We ran DFT (r2SCAN) on Nb₂CuSi₂ (Immm) and found that its cell volume per atom is 14.5 Å³ per atom.
When ZrN (Fm-3m) is measured, the volume is 11.99 Å³/atom (diffraction). We ran DFT (r2SCAN) on cubic zirconium(III) nitride and found that its cell volume per atom is 12.1 Å³ per atom.